First-principles data

HSE gives tetragonal WZnAl2 in I-4m2 (remark: without LO-TO splitting) a top zone-centre optical mode of 359 1/cm.
r²SCAN gives tetragonal W2MoPt in P4/mmm a formation energy from the elements of -0.01 eV/atom.
LDA predicts that cubic Co7Au in Fm-3m has a magnetic moment per atom of 1.38 μB per atom.
GGA-PBEsol predicts that Hf4Cr in I4/m (on the lattice of Ta4Cr) has a DOS near EF (about ±0.2 eV) of 1.069 states/eV per atom.
PET-OMat-S (machine-learned potential) predicts that cubic TiFe2Pb in Fm-3m (remark: without LO-TO splitting) has a top zone-centre optical mode of 228 1/cm.
r²SCAN gives orthorhombic MgSiPSb in I212121 an electron effective mass of 0.26 m_e.
B3LYP+SOC gives Mg3Zn3GeS8 in C2/m a theoretical band gap Eg of 1.45 eV.
vdW-DF2 gives wurtzite cadmium selenide a volume of 32.3 A^3/atom. In the lab, it shows a volume of 28.05 Å³/atom (diffraction).